Simulation summary

compound & symmetry & case & experiment & theory & theoretical Eg^dir [eV] \\
\hline
Ga2AlN3 & P3m1 & uniaxial [0001] strain of +1% & Ga2AlN3 (alloy, P63mc): band gap 4.09 eV (film, photoluminescence peak) & DD-r2SCANH & 4.049 \\
Pb4ZnS5 & I-4m2 & - & - & DFT (r2SCAN) & 0.940 \\
LaScTa2O8 & C2 & (100) in-plane biaxial strain of -2% & - & r2SCAN+SOC & 4.258 \\
KClF2 & R-3m & - & - & hybrid DFT (HSE06) & 5.302 \\
MgCdHgS3 & Cm & - & - & hybrid DFT (HSE06) & 2.135 \\
In3AlPAs3 & Cm & - & - & hybrid DFT (HSE06) & 1.040 \\
In6GaAlAs8 & R3m & on the lattice of In6GaAlP8 & - & hybrid DFT (HSE06) & 0.973 \\
CdS & P6_3mc & - & CdS (sphalerite, F-43m): band gap 2.42 eV (298 K) & PBE0 & 2.835 \\